DFT results

Hf2TiO6 (P4_2/mnm) by GW (G₀W₀@r2SCAN) -> calculated direct band gap 4.598 eV
GaAl4P4As (Imm2) by N12-SX -> calculated direct band gap 2.136 eV, harmonic mean of the directional hole effective masses 0.385 m_e
AgCuIn2Te4 (I-42m), (100) surface, 9.5 Å film by DFT (PBEsol) -> calculated direct band gap 0.295 eV
ordered GaP0.4Sb0.6 (11-20) surface (R3m), t_film = 6.2 Å by HSE06 hybrid DFT -> calculated direct band gap 0.903 eV; vs experimental value: GaP0.4Sb0.6 (alloy, zinc blende, F-43m): band gap = 1.04 eV (film, 300 K, spectroscopic ellipsometry)
beta-RbSiH3 (001) surface, t_film = 13.2 Å by HISS+SOC -> calculated direct band gap 3.237 eV
ordered In0.4Al0.6P (11-20) surface (R3m), t_film = 4.0 Å by HSEsol -> calculated direct band gap 2.913 eV
ordered Ba0.5Sr0.5Te (110) surface (P4/mmm), t_film = 10.2 Å by MS0 -> calculated direct band gap 2.270 eV
K2AgCoH6 (P-3m1) by HISS -> calculated direct band gap 3.802 eV
MgZn2N2 (P-3m1), (11-20) surface, 6.6 Å film by HSE06 hybrid DFT -> calculated direct band gap 1.860 eV
MgScGa (110) surface (F-43m), t_film = 9.0 Å by DFT (PBEsol) (remark: doubtful: the gap is so narrow that the bands may be crossed or inverted) -> calculated direct band gap 0.098 eV
BiSb3Te6 (010) surface (P2_1/m), t_film = 4.3 Å by r2SCAN meta-GGA -> calculated direct band gap 1.254 eV; vs experimental value: bulk BiSb3Te6 (alloy, R-3m): band gap = 0.17 eV (FTIR absorption edge)
Mg3ZnO4 (P4/nmm) by r2SCAN meta-GGA -> calculated direct band gap 4.328 eV
NaRhS2 (11-20) surface (P-3m1), t_film = 10.8 Å by HSE12s -> calculated direct band gap 1.482 eV
YScIn2N4 (P4mm) by MS0 -> calculated direct band gap 1.190 eV
RbTlS (11-20) surface (P3m1), t_film = 10.7 Å by HSE06 hybrid DFT -> calculated direct band gap 2.278 eV
KLiCu2Cl4 (010) surface (I222), t_film = 11.0 Å by HSE06 hybrid DFT -> calculated direct band gap 4.103 eV
Zn6S5Se (P31m), (10-10) surface, 11.4 Å film by r2SCAN meta-GGA -> calculated direct band gap 2.969 eV
SnTe5 (100) surface (P2/m), t_film = 5.5 Å by optB86b-vdW (remark: doubtful: the gap is so narrow that the bands may be crossed or inverted) -> calculated direct band gap 0.438 eV
Sr2CdTeO6 (C2/m) by HSE06 hybrid DFT -> calculated direct band gap 3.546 eV; vs experimental value: Sr2CdTeO6 (P21/c): band gap = 3.8 eV (powder, diffuse reflectance)
CsRbPb2Bi2 (010) surface (Imm2), t_film = 10.5 Å by DFT (PBEsol) (remark: doubtful: the gap is so narrow that the bands may be crossed or inverted) -> calculated direct band gap 0.114 eV
ordered InTe0.5Se0.5 (P-3m1), 2D sheet, 1L by evGW0@r2SCAN -> calculated direct band gap 2.676 eV
KAsF6 (C2/m) by HISS -> calculated direct band gap 9.616 eV
TlCuS (P4/nmm) by r2SCAN+rVV10 -> calculated direct band gap 0.959 eV
Sb2SeTe2 (P2/m), 2D sheet, 2-layer by HSE12 -> calculated direct band gap 0.877 eV; vs experimental value: bulk Sb2SeTe2 (alloy, R-3m): band gap = 0.24 eV (300 K, infrared transmission)